crystal; symmetry; system; method; remark; cell volume per atom [A^3/atom]; experiment
Si2HCl5; P21/c; at 1.5 GPa; PET-MAD-S 1.6+D3(BJ) (machine-learned potential); -; 22.9; -
orthorhombic AgTlMnTe2; #22; at 1.5 GPa; DFT-r2SCAN; -; 27.9; -
monoclinic Cu4Zn2SiGeS8; #5; -; DFT-PBEsol; -; 17.9; -
Ba2RuFeO6; Fm-3m; +0.75% uniaxial strain along [111]; DFT-r2SCAN; -; 13.0; -
tetragonal V2Mn4GeSi; #123; -; DFT-HSE06; -; 11.3; -
rhombohedral CoCu2Al4; #166; -; DFT-r2SCAN; -; 13.3; -
Al2ZnN; Cmcm; -; DFT-PBEsol; -; 12.0; -
orthorhombic LaZn2; #74; +1.5% biaxial strain in the (010) plane; AM05; -; 21.6; unstrained LaZn2 (Imma): volume 23.00 Å³/atom (diffraction)
Sc4GeAsTe2; P2/m; -; DFT-r2SCAN; -; 23.1; -
orthorhombic Mn13Fe3; #38; +1.2% biaxial strain in the (100) plane; DFT-r2SCAN; doubtful: it relaxed to a cell whose proportions differ from the given one's by over 8%; 14.4; -
HfFe2Pd9; P4/mmm; +1% biaxial strain in the (110) plane; PET-OMat-S (machine-learned potential); -; 15.4; -
rhombohedral MgCd3STe3; #160; -; DFT-PBEsol; -; 31.6; -
rhombohedral Ga5N2P3; #160; -; DFT-r2SCAN; -; 16.6; -
monoclinic HgCd3SeTe3; #8; -; DFT-r2SCAN; -; 33.7; -
wadsleyite (Mg2SiO4); -; -; DFT-r2SCAN; -; 9.6; volume 9.63 Å³/atom (diffraction)
ZnGeSe; P3m1; -; rev-vdW-DF2; -; 20.0; -
ZnTe; P63mc; +1% biaxial strain in the (0001) plane; PET-OMat-S (machine-learned potential); -; 30.0; unstrained ZnTe (F-43m): volume 28.22 Å³/atom (diffraction)
tetragonal ZrPd8; #139; -; r2SCAN+rVV10; -; 15.2; -
orthorhombic HfAlGe; #63; +1.5% biaxial strain in the (001) plane; PET-OMat-S (machine-learned potential); -; 18.3; -
orthorhombic RuCo5Cu2; #71; -; DFT-PBEsol; -; 11.0; -
In2S3; R-3c; +0.5% uniaxial strain along [11-20]; PET-OMAD-S (machine-learned potential); -; 22.0; unstrained In2S3 (R-3c): volume 21.83 Å³/atom (diffraction)
trigonal Ti2MoSe2Te4; #156; -; r2SCAN+rVV10; -; 25.8; -
tetragonal WMn2Ge; #123; +2.25% biaxial strain in the (001) plane; SCAN; -; 12.7; -
InGa3PSb3; Amm2; -3% biaxial strain in the (100) plane; DFT-PBEsol; -; 26.6; -